{"compound": "NbSi3C2Ge2", "space_group": "#156", "method": "GGA-PBEsol", "formation energy from the elements [eV atom⁻¹]": 0.11}
{"compound": "Al4PAs3", "space_group": "#8", "system": "cell parameters taken from Ga4PAs3", "method": "GGA-PBE", "remark": "doubtful", "electron effective mass [m_e]": 0.33}
{"compound": "cinnabar-type HgSe", "space_group": "P3221", "lab value": "HgSe (F-43m): volume = 28.15 Å³/atom (diffraction)", "method": "PET-MAD-S 1.6+D3(BJ) (machine-learned potential)", "atomic volume [Å³ per atom]": 26.7}
{"compound": "TiTaAl2", "space_group": "Amm2", "method": "PET-MAD-S 1.6 (machine-learned potential)", "compression modulus [GPa]": 125}
{"compound": "tetragonal perovskite BaTiO3", "system": "+0.5% (100) biaxial strain", "lab value": "unstrained BaTiO3 (tetragonal, P4mm): smallest direct gap = 3.13 eV (single crystal, 298 K, from k^2 extrapolation, optical absorption edge)", "method": "DFT-LDA", "calculated minimum direct energy gap [eV]": 2.281}
{"compound": "Na6O2ClI", "space_group": "P4/mmm", "method": "MACE-MPA-0 (machine-learned potential)", "remark": "without LO-TO splitting", "highest optical phonon frequency at Γ [1/cm]": 327}
{"compound": "Na6O2BrI", "space_group": "P4/mmm", "method": "GGA-PBE", "calculated minimum direct energy gap [eV]": 1.902}
{"compound": "ZrNb2TaSi8", "space_group": "#21", "method": "r²SCAN", "atomic volume [Å³ per atom]": 15.0}
{"compound": "TaNbN2", "space_group": "#44", "method": "PET-OMAD-S (machine-learned potential)", "atomic volume [Å³ per atom]": 10.7}
{"compound": "PdFe2CoNi8", "space_group": "#123", "method": "MACE-MPA-0 (machine-learned potential)", "wavenumber of the lowest-lying optical phonon at the Brillouin zone centre (negative if imaginary) [1/cm]": 102.7}
{"compound": "Ta3MoSe8", "system": "sheet", "method": "GGA-PBE", "density of states within about 0.2 eV of the Fermi energy [states/eV per atom]": 0.230}
{"compound": "Ca2CdGeO5", "space_group": "#25", "method": "r²SCAN", "theoretical density [g/cm³]": 3.190, "average nearest-neighbor distance ⟨d_NN⟩ [Å]": 1.975, "a [Å]": 3.262, "b [Å]": 9.059, "cell parameter along the c axis [Å]": 6.081, "average nearest-neighbor distance at the 7-coordinate Ca site [Å]": 2.556}
{"compound": "Zn4SnSe5", "space_group": "#166", "method": "MACE-MPA-0 (machine-learned potential)", "atomic volume [Å³ per atom]": 20.8}
{"compound": "HfTiO4", "space_group": "#123", "method": "GW (G0W0 from LDA)", "calculated minimum direct energy gap [eV]": 2.821}
{"compound": "ScGa2AlN4", "space_group": "#111", "method": "revPBE", "calculated energy band gap [eV]": 2.41}
{"compound": "In4PAs3", "space_group": "#160", "system": "-2.4% [11-20] uniaxial strain", "method": "r²SCAN", "atomic volume [Å³ per atom]": 27.5}
{"compound": "TiTa3NbC5", "space_group": "#160", "system": "-3% [0001] uniaxial strain", "method": "RPBE", "density of states within about 0.2 eV of the Fermi energy [states/eV per atom]": 0.279}
{"compound": "YScAlN3", "space_group": "#44", "system": "+1.2% (001) biaxial strain", "method": "GGA-PBEsol", "atomic volume [Å³ per atom]": 11.7}
{"compound": "In2GaAlS5O", "space_group": "Cm", "method": "HSE06@PBE", "calculated energy band gap [eV]": 1.46}
{"compound": "InBAsP", "space_group": "Pmn21", "system": "-2.4% biaxial strain in the (001) plane", "method": "GGA-PBEsol", "longest In bond length in the first coordination shell [Å]": 2.600, "lattice strain Δd/d_0 of the (001) planes [%]": 1.973}
{"compound": "HgMnS2", "space_group": "#8", "system": "-0.8% (001) biaxial strain", "method": "RPBE", "magnetic moment per atom [μ_B/atom]": 0.00}
{"compound": "HgAs2O6", "space_group": "P-31m", "system": "+2.25% biaxial strain in the (0001) plane", "lab value": "unstrained HgAs2O6 (P-31m): volume = 11.28 Å³/atom (293 K, diffraction)", "method": "PBE+D4", "atomic volume [Å³ per atom]": 12.2}
{"compound": "BaSrTiSnO6", "space_group": "#82", "method": "GGA-PBEsol", "theoretical density [g/cm³]": 6.233, "average nearest-neighbor distance ⟨d_NN⟩ [Å]": 2.128, "a [Å]": 5.676, "cell parameter along the c axis [Å]": 8.063, "average nearest-neighbor distance at the 6-coordinate Sn site [Å]": 2.065}
{"compound": "SiGeP2O", "space_group": "#4", "system": "+0.5% (010) biaxial strain", "method": "LAK", "electron effective mass [m_e]": 0.45}